Computed values

With r²SCAN, we obtain for the GdCu₂Si₂ (100) surface (space group I4/mmm) (t_film = 4.0 Å) a net magnetic moment μ of 1.42 Bohr magnetons per atom.

Calculations on a sheet of MoTe2 with GGA-PBEsol yield an E_vac − E_VBM of 4.93 eV.

Calculations on the Ni₆Ge₂Si (101̄0) surface (space group P6̄2m) (t_film = 16.7 Å) with GGA-PBEsol yield an average distance from each atom to its closest neighbor of 2.325 Å, a separation of the film's two opposite outermost atomic planes of 14.96 Å and a minimum interatomic distance of 2.262 Å.

Calculations on a Lu atom occupying a Ba lattice site (Lu_Ba) in Ba₂LaNbO₆ (space group C2/m) (1-in-6 replacement) with r²SCAN yield a substitution energy of 1.09 eV.

With r²SCAN, we obtain for InTe-I a unit-cell parameter a of 8.604 Å and a cell length c of 7.208 Å. In the lab, InTe (I4/mcm) shows a = 8.444, c = 7.136 Å.

Calculations on Sc₅Te₃ (space group P6₃/mcm) with r²SCAN yield a formation enthalpy of -0.94 eV atom⁻¹.

With HSE12, we obtain for the (010) surface of In5As2Sb3 (space group Cm) (9.0 Å film) (remark: doubtful: it includes the strain energy of another functional's geometry) a surface energy γ of 0.45 J/m^2.

With HSE, we obtain for an Au atom occupying a Si lattice site (Au_Si) (site 1 of 3) in orthorhombic BaSi₂ (space group Pnma) (1-in-32 replacement) a calculated largest energy gap near the Fermi level of 0.539 eV, a calculated gap between the highest occupied and lowest unoccupied levels of 0.539 eV, a M_tot per cell of 1 Bohr magnetons and a largest single-site spin moment (m_max) of 0.099 Bohr magnetons. As measured, undoped BaSi2 (Pnma) has a band gap of 1.3 eV.

Calculations on a Li atom occupying a Ni lattice site (Li_Ni) in CdNiC₂O₆ (space group R3̄) (1-in-7 replacement) with LDA+U yield a M_tot per cell of 11 Bohr magnetons and a largest single-site spin moment (m_max) of 1.715 Bohr magnetons.

Calculations on a W atom occupying a Mo lattice site (W_Mo) in D019 MoCo₃ (space group P6₃/mmc) (1-in-6 replacement) with SevenNet-l3i5 (machine-learned potential) yield a substitution energy of -0.15 eV.

With GGA-PBEsol, we obtain for the BaAu₂SiSe₄ (001) surface (space group I222) (t_film = 4.1 Å) an E_vac − E_VBM of 5.49 eV.

Calculations on the neutral N vacancy (V_N) (site 2 of 3) in ordered Zr₀.₁₂₅Ti₀.₈₇₅N (space group Cmmm) (32 atoms/cell) with GGA-PBEsol yield a DOS near EF (about ±0.4 eV) of 0.413 states/eV per atom.

With MACE-MPA-0 (machine-learned potential), we obtain for TiFeIrGa (space group F4̄3m) a Hill-averaged shear modulus GH of 86.22 GPa, an E_VRH of 225.9 GPa, an elastic tensor component C11 of 276.2 GPa, an elastic tensor component C12 of 159.6 GPa, an elastic tensor component C44 of 112.0 GPa and a Voigt-Reuss-Hill Poisson ratio ν_VRH of 0.310.

Calculations on a Si atom occupying a Ge lattice site (Si_Ge) in Sc₈Ge₃BiTe₄ (space group R3̄m) (1-in-6 replacement) with r²SCAN+SOC yield a DOS near EF (about ±0.4 eV) of 0.259 states/eV per atom.

Calculations on an Al atom occupying a Ga lattice site (Al_Ga) (next to 2 As and 2 Bi) in Ga₄As₃Bi (space group C2) (1-in-24 replacement) with HSE yield a calculated gap between the highest occupied and lowest unoccupied levels of 0.053 eV.

With PET-OMat-S (machine-learned potential), we obtain for an As atom occupying a S lattice site (As_S) (site 2 of 4) in Mo₃SnS₄Se₄ (space group P3m1) (1-in-12 replacement) (remark: doubtful: it includes the strain energy of another functional's geometry) a substitution energy of 1.38 eV.